[DFT (PBEsol)] TiSnS4, 2D sheet: formation energy = -0.8 eV per atom
[r2SCAN meta-GGA] hexagonal close-packed Pd (remark: without LO-TO splitting): highest zone-center phonon frequency = 213 cm⁻¹
[MACE-MPA-0 (machine-learned potential)] Fe5Co3 in C2/m, +2.4% (001) biaxial strain: energy relative to the unstrained cell = 14.06 meV/atom, mean in-plane stress, positive in tension = 7.770 GPa
[DFT (PBEsol)] Sc2V2PtCu in P4/mmm: formation energy = -0.1 eV per atom
[DFT (PBEsol)] Sb2B3N5 in R3m: volume = 9 Å³ per atom
[HSE06 hybrid DFT] AlOCl in Pmmn: calculated band gap = 7.2 eV
[vdW-DF-C09] WAsI in Pm, -1.5% (001) biaxial strain: density of states within about 0.4 eV of the Fermi level = 0.503 states/eV per atom, energy relative to the unstrained cell = 5.440 meV/atom, mean in-plane stress, positive in tension = -2.694 GPa
[GFN1-xTB (tight binding)] InGa5P3As3 in Pm, +3% uniaxial strain along [001], other dimensions held: energy relative to the unstrained cell = 7.307 meV/atom, uniaxial stress, positive in tension = 3.236 GPa
[DFT-LDA] GaInAsSb in R3m (remark: without LO-TO splitting): highest zone-center phonon frequency = 246 cm⁻¹
[PET-MAD-S 1.6 (machine-learned potential)] zinc-blende MgS: volume = 23 Å³ per atom [experiment: MgS (Fm-3m): volume = 17.61 Å³/atom (diffraction)]
[r2SCAN meta-GGA] FeMnNi2 in P3m1, on the lattice of FePtNi2: density of states within about 0.2 eV of the Fermi level = 0.722 states/eV per atom, mean Fermi velocity = 3.463 10⁵ m/s, spin polarisation near the Fermi level = -56.97 %, largest spin moment on one atom = 3.642 μB
[GFN1-xTB (tight binding)] Ge3C in P3m1: volume = 18 Å³ per atom
[DFT (PBEsol)] ZrSnSi2O8 in Immm, -4.5% biaxial (001) strain at constant perpendicular cell length: calculated smallest direct gap = 3.357 eV
[HSEsol] ordered AlP0.5As0.5 in Cc (remark: doubtful: it includes the strain energy of another functional's geometry): energy relative to the Cm order = -0.002 meV/atom
[r2SCAN meta-GGA] InGa3Al2As6 in P3m1, -0.5% (11-20) biaxial strain: hole mass (harmonic mean over directions) = 0.226 m_e, energy relative to the unstrained cell = 0.590 meV/atom, mean in-plane stress, positive in tension = -0.768 GPa
[r2SCAN meta-GGA] Cd4SSe2Te in P3m1, -1% (0001) biaxial strain: energy relative to the unstrained cell = 1.760 meV/atom, mean in-plane stress, positive in tension = -0.829 GPa
[PET-MAD-S 1.6 (machine-learned potential)] ZrTiSe2Te2, 2D sheet, both in-plane lattice constants changed by +1.5% (remark: without LO-TO splitting): highest zone-center phonon frequency = 257 cm⁻¹
[r2SCAN meta-GGA] GeGa2Sb2S7 in P3m1: calculated smallest direct gap = 0.882 eV
[DFT (PBEsol)] LiMnBi2 in P4/nmm (remark: not the ground state): density of states within about 0.2 eV of the Fermi level = 0.702 states/eV per atom, spin polarisation near the Fermi level = -20.50 %, largest spin moment on one atom = 3.367 μB
[DFT (PBEsol)] TaMnGe4 in C2/m, ε_[010] = -1.2%, uniaxial: lattice constant a = 8.871 Å, lattice constant b = 3.278 Å, lattice constant c = 6.518 Å, density = 9.906 g/cm³, mean distance to the nearest neighbour = 2.621 Å, shortest distance from Mn to its first shell of neighbours = 2.584 Å
[Stillinger-Weber (force field)] Cd2Zn2S3Se in P3m1: bulk modulus = 74 GPa
[DFT (PBEsol)] Li3TaAs2Cl2 in Fmm2, at 3 GPa: volume = 17 Å³ per atom
[DFT (PBE)] SnPbZr2O6 in Pmm2, uniaxial ε_[010] = +1.5%, ε_⊥ = 0: mean electron effective mass = 0.38 electron masses
[DFT (PBE)] B2 LiMg (remark: without LO-TO splitting): highest zone-center phonon frequency = 318 cm⁻¹
[r2SCAN meta-GGA] Cu15Al4 in P4/mmm, +4.5% (001) biaxial strain: lattice constant a = 3.775 Å, lattice constant c = 16.55 Å, density = 7.473 g/cm³, mean distance to the nearest neighbour = 2.498 Å, shortest distance from Cu to its first shell of neighbours = 2.390 Å, longest distance from Cu to its first shell of neighbours = 2.669 Å
[DFT (PBEsol)] MnCo3PtNi3 in P-4m2: calculated band gap = 0.0 eV
[CHGNet 0.3.0 (machine-learned potential)] FePt3 in P4/mmm, +2.25% (001) biaxial strain: energy relative to the unstrained cell = 5.077 meV/atom, mean in-plane stress, positive in tension = 2.172 GPa
[PET-MAD-S 1.6 (machine-learned potential)] HfZr2NbO8 in P-4m2, at 8 GPa: volume = 11 Å³ per atom
[SCAN] AlSb in F-43m, +2% (001) biaxial strain: volume = 30 Å³ per atom [experiment: unstrained AlSb (F-43m): volume = 28.86 Å³/atom (diffraction)]
[CHGNet 0.3.0+D3(BJ) (machine-learned potential)] Al4TeSe2S, sheet, +1.5% biaxial strain in its plane: mean in-plane stress, positive in tension = 1.198 N/m
[SevenNet-l3i5+D3(BJ) (machine-learned potential)] HfSn3S2Se6 in P3m1, +1.6% (0001) biaxial strain: volume = 25 Å³ per atom
[SCAN] LaPb3 in Pm-3m (remark: doubtful: the k-mesh, or the interpolation on it, may be too coarse): density of states within about 0.2 eV of the Fermi level = 0.567 states/eV per atom, mean Fermi velocity = 5.839 10⁵ m/s